First-principles data

cubic aluminium phosphide, +1.5% shear strain between [001] and [110] | DFT-HSE06 | calculated band gap: 2.24 eV; vs expt.: unstrained AlP (zincblende, F-43m): band gap = 2.45 eV (298 K, indirect)
MgCdHgS3 (P3m1) | DFT-PBEsol | calculated band gap: 0.69 eV
cubic cadmium(II) telluride (F-43m) | mBJ | calculated band gap: 1.84 eV; vs expt.: band gap = 1.5 eV (bulk)
trimagnesium diantimonide (P-3m1) | GW (G0W0@PBE) | calculated band gap: 0.54 eV; vs expt.: band gap = 0.82 eV (α, 298 K)
NaMgAs (P4/nmm), +2% biaxial strain in the (001) plane, other dimensions held | DFT-PBEsol | calculated band gap: 0.89 eV
HfSiC2 (P3m1) | DFT-HSE06 | calculated band gap: 1.94 eV
half-Heusler TiNiSi | DFT (LDA) | calculated band gap: 0.79 eV
rock-salt calcium monoselenide (Fm-3m) | DFT-HSE06 | calculated band gap: 2.94 eV; vs expt.: band gap = 3.85 eV (NaCl type, single crystal, 2 K, indirect, X conduction band to Γ valence band)
wurtzite aluminium nitride (P6_3mc), +2.4% uniaxial strain along [1-100] | GW (G0W0@PBE) | calculated band gap: 5.74 eV; vs expt.: unstrained AlN (2H, P63mc): band gap = 6.2 eV (300 K)
graphite (C) (P63/mmc), -0.5% biaxial strain in the (0001) plane | HSE03 | calculated band gap: 0.00 eV; vs expt.: unstrained C (graphite, P63/mmc): band gap = 0.0 eV (0 K)
indium(III) fluoride (R-3c) | HSE06@PBE | calculated band gap: 6.30 eV; vs expt.: band gap = 8.2 eV
Ca3PCl3 perovskite, -1.5% biaxial strain in the (001) plane | HSE06@PBE | calculated band gap: 2.77 eV
wurtzite zinc telluride (P6_3mc), at 6 GPa | PBEsol+D3(BJ)+SOC | calculated band gap: 1.31 eV; vs expt.: ZnTe (P63mc): band gap = 2.3 eV (nanostructure, micro-photoluminescence of single nanowires at room temperature)
NaAu2 (P6/mmm) | DFT-PBE | calculated band gap: 0.00 eV
trilithium arsenide (P6_3/mmc), on the lattice of Li3P | DFT-PBE | calculated band gap: 0.49 eV
zinc-blende GaP (F-43m) | HSE06@PBE | calculated band gap: 2.25 eV; vs expt.: band gap = 2.2 eV (surface-barrier photoresponse)